InPtTe in R-3m by r2SCAN+rVV10 -> compression modulus 58 GPa
OTi in P-62m by GGA-PBEsol -> cell volume per atom 10.1 Å³/atom [observed: OTi (Fm-3m): volume = 9.11 Å³/atom (diffraction)]
Be4Se3Te in P3m1, hydrogen in an interstitial position (H_i) by r2SCAN+rVV10, against HSE06's band edges -> formation energy of interstitial H⁺ with the Fermi level at the valence band maximum 2.49 eV
GaNaO2 in Fd-3m by r2SCAN+rVV10 -> cell volume per atom 9.9 Å³/atom [observed: GaNaO2 (Pna21): volume = 13.12 Å³/atom (diffraction)]
Al3VZr2 in P4/mmm by r²SCAN -> cell volume per atom 17.7 Å³/atom
CaRh3As2 in C2/m, (001) surface by r²SCAN -> surface formation energy 1.39 J m-2
HfPd2Zr2 in P4/nmm by r²SCAN -> compression modulus 135 GPa
B4C4Li2Mg (100) surface in P2/c by r2SCAN+rVV10 -> E_vac − E_VBM (semilocal DFT) 2.05 eV, CBM depth below vacuum (semi-local functional) 0.77 eV
In2SiTe in I-42d by HSE06+D3 -> magnetic moment per atom 0.00 Bohr magnetons per atom
NbRh3 in Pm-3m by r²SCAN -> cell volume per atom 14.4 Å³/atom [observed: volume = 14.34 Å³/atom (diffraction)]
Li3Ti3Mo4Si4N16 in P2/m, (001) surface by r²SCAN -> electron work function 5.34 eV
AsNiSe in Pmn21 by r2SCAN+rVV10 -> compression modulus 116 GPa